Simulation summary

According to r²SCAN+rVV10, La2GeS [R-3m] has a volume of 28.2 Å³ per atom.
At the r²SCAN+rVV10 level, AgTa28Te4Se4 [P-42m] shows a volume of 19.8 Å³ per atom.
At the DFT-r2SCAN level, Ga3Zn5Th8Si10 [Amm2] shows a volume of 20.5 Å³ per atom.
According to DFT-HSE06, BaSr3Te4 [Pm-3m] has a volume of 39.3 Å³ per atom.
At the DFT-r2SCAN level, Pd18P23S13 [P1] shows a volume of 18.1 Å³ per atom.
At the DFT-r2SCAN level, LiNaS [P4/nmm] shows a volume of 17.4 Å³ per atom.
At the r²SCAN+rVV10 level, MgPdTe2 [P4/mmm] shows a volume of 23.2 Å³ per atom.
At the r²SCAN+rVV10 level, MgSi4C3N2 [I-4m2] shows a volume of 10.4 Å³ per atom.
At the DFT-r2SCAN level, Hf [Imm2] shows a volume of 23.2 Å³ per atom. In the lab, Hf (P63/mmc) shows a volume of 22.35 Å³/atom (diffraction).
According to DFT-r2SCAN, AlHf4C3 [P63/mmc] has a volume of 14.6 Å³ per atom.
According to DFT-r2SCAN, Zr3Sc4KN8 [R-3m] has a volume of 12.5 Å³ per atom.
According to DFT-r2SCAN, La4V3O12(PO4) [P1] has a volume of 13.7 Å³ per atom.
According to DFT-r2SCAN, AlMn [P4/nmm] has a volume of 14.2 Å³ per atom.
At the r²SCAN+rVV10 level, AlSi3C3NF [P-3m1] shows a volume of 10.7 Å³ per atom.
According to r²SCAN+rVV10, SnSi2S6 [Fdd2] has a volume of 25.1 Å³ per atom.
According to r²SCAN+rVV10, K3SbO4 [P2/c] has a volume of 15.9 Å³ per atom.
At the DFT-r2SCAN level, ZrNa2TeO6 [R3] shows a volume of 13.2 Å³ per atom.
At the DFT-r2SCAN level, YCaO2 [P4/mmm] shows a volume of 13.8 Å³ per atom.
According to DFT-r2SCAN, AlW2 [P4/nmm] has a volume of 15.5 Å³ per atom.
According to DFT-r2SCAN, Cs2SrTaO3F3 [R3m] has a volume of 18.1 Å³ per atom.
According to r²SCAN+D4, As2Te3 [P21/m] has a volume of 29.6 Å³ per atom. Experimentally, As2Te3 (C2/m) has a volume of 28.45 Å³/atom (diffraction).
At the r²SCAN+rVV10 level, Ag2Lu5Sb [I4/mcm] shows a volume of 24.3 Å³ per atom.
According to DFT-r2SCAN, VTiB3 [Pmma] has a volume of 8.7 Å³ per atom.
At the r²SCAN+rVV10 level, Sr3KN8 [P4/nmm] shows a volume of 15.6 Å³ per atom.